[r2SCAN] NaAl11O17 (sodium beta-alumina) (P6_3/mmc, hexagonal): unit-cell edge length a = 5.592 Å, c = 22.574 Å; vs experiment: a = 5.602, c = 22.626 Å (diaoyudaoite, single crystal)
[r2SCAN] CaNb2O6 (Pbcn): unit-cell edge length a = 14.997 Å; vs experiment: a = 14.986, b = 5.748, c = 5.225 Å (powder, X-ray diffraction, on the paper's own axes)
[r2SCAN+D4] BaMnF4 (barium manganese fluoride) (Cmc2_1, orthorhombic): unit-cell edge length a = 4.236 Å, b = 15.178 Å, c = 5.978 Å; vs experiment: a = 4.237, b = 15.17, c = 6.021 Å (296 K, diffraction, on the paper's own axes)
[PBE+D3] CaTa4O11 (P6_322, hexagonal): unit-cell edge length a = 6.241 Å, c = 12.319 Å; vs experiment: a = 6.213, c = 12.265 Å (powder, Guinier X-ray diffraction)
[r2SCAN+rVV10] YFe3 (R-3m): unit-cell edge length a = 5.164 Å, c = 24.281 Å; vs experiment: a = 5.133, c = 24.6 Å (PuNi3 type)
[optB88-vdW] spinel cadmium chromium selenide: unit-cell edge length a = 10.848 Å; vs experiment: a = 10.721 Å (spinel)
[r2SCAN+rVV10] delta-CsPbI3 (Pnma): unit-cell edge length a = 10.448 Å, b = 4.789 Å, c = 17.746 Å; vs experiment: a = 10.434, b = 4.79, c = 17.761 Å (293 K, diffraction, on the paper's own axes)
[r2SCANh] Pb5Ge3O11 (lead germanate) (P3, trigonal): unit-cell edge length a = 10.270 Å, c = 10.710 Å; vs experiment: a = 10.19, c = 10.624 Å (ferroelectric, trigonal P3)
[PBE+D3] gamma-Si3N4 (Fd-3m): unit-cell edge length a = 7.736 Å; vs experiment: a = 7.738 Å (γ, spinel)
[r2SCAN+D4] Pb4Ga4GeS12 (P-421c): unit-cell edge length a = 12.751 Å, c = 6.165 Å; vs experiment: a = 12.673, c = 6.128 Å (tetragonal)
[PBEsol] NaBrO3 (sodium bromate) (P2_13, cubic): unit-cell edge length a = 6.681 Å; vs experiment: a = 6.72 Å (G0_1 (NaClO3 type), diffraction)
[revPBE+D3] CaC2-type gadolinium dicarbide: unit-cell edge length a = 3.682 Å, c = 6.222 Å; vs experiment: a = 3.718, c = 6.275 Å (α, tetragonal CaC2 type)
[r2SCAN+rVV10] Ba3Ta2Se9 (P2_1/c, monoclinic): unit-cell edge length a = 7.366 Å, b = 12.394 Å, c = 17.605 Å, angle β between lattice vectors a and c = 97.38 °; vs experiment: a = 7.358, b = 12.374, c = 17.593 Å (monoclinic Ba3TM2Se9 type, 273 K, single-crystal XRD, on the paper's own axes)
[vdW-DF-cx] GdPt2 (Fd-3m): unit-cell edge length a = 7.633 Å; vs experiment: a = 7.577 Å (C15 Cu2Mg type)
[HSEsol] Hg3AsS4Cl (P63mc): unit-cell edge length a = 7.420 Å, c = 9.101 Å; vs experiment: a = 7.45, c = 9.022 Å (single crystal, 293 K, single-crystal X-ray diffraction)
[r2SCANh] DyCuGe (P6_3mc, hexagonal): unit-cell edge length a = 4.216 Å, c = 7.284 Å; vs experiment: a = 4.231, c = 7.179 Å (polycrystal, 300 K, powder XRD)
[revPBE] Ca2AlNbO6 (P21/c): unit-cell edge length a = 5.435 Å, b = 5.508 Å, c = 9.434 Å, angle β between lattice vectors a and c = 125.07 °; vs experiment: a = 5.377, b = 5.416 Å (295 K, neutron powder diffraction, on the paper's own axes)
[r2SCAN] Ba3MgTa2O9 (barium magnesium tantalate) (P-3m1, trigonal): unit-cell edge length a = 5.794 Å, c = 7.120 Å; vs experiment: a = 5.774, c = 7.094 Å (1:2 ordered hexagonal perovskite)
[optB88-vdW] Mg3Sb2 (P-3m1): unit-cell edge length a = 4.581 Å, c = 7.264 Å; vs experiment: a = 4.582, c = 7.243 Å (α, La2O3 type)
[optB88-vdW] CePt2 (Fd-3m): unit-cell edge length a = 7.777 Å; vs experiment: a = 7.725 Å (C15)
[LDA] half-Heusler LuPtBi (F-43m, cubic): unit-cell edge length a = 6.519 Å; vs experiment: a = 6.586 Å (295 K, powder X-ray diffraction refinement)
[HSE06] cubic strontium fluoride (Fm-3m, cubic): unit-cell edge length a = 5.811 Å; vs experiment: a = 5.798 Å (298 K)
[HSE06] awaruite (FeNi3): unit-cell edge length a = 3.557 Å; vs experiment: a = 3.552 Å (ordered Cu3Au type)
[PBE+D3] Nb5Si3 (I4/mcm): unit-cell edge length a = 6.532 Å, c = 11.776 Å; vs experiment: a = 6.56 Å (α, Cr5B3 type)